Computed values

AgCuIn4, (100)-oriented film, roughly 10 angstroms thick by r2SCAN meta-GGA (remark: doubtful) => density of states within about 0.2 eV of the Fermi energy 0.432 states/eV per atom
Ge2BiSbTe5 [Cm], (010) surface, 6.1 Å film by DFT (PBEsol) => ionisation energy 4.49 eV
GeBiSbTe4 [Cm] by PBE+rVV10L (remark: doubtful: it includes the strain energy of another functional's geometry) => formation energy -0.15 eV/atom
BiSb3Te6 [Pm, #6], 2D sheet, 2 monolayers by DFT-LDA => computed bandgap 0.36 eV; vs experimental value: bulk BiSb3Te6 (alloy, R-3m): band gap = 0.17 eV (FTIR absorption edge)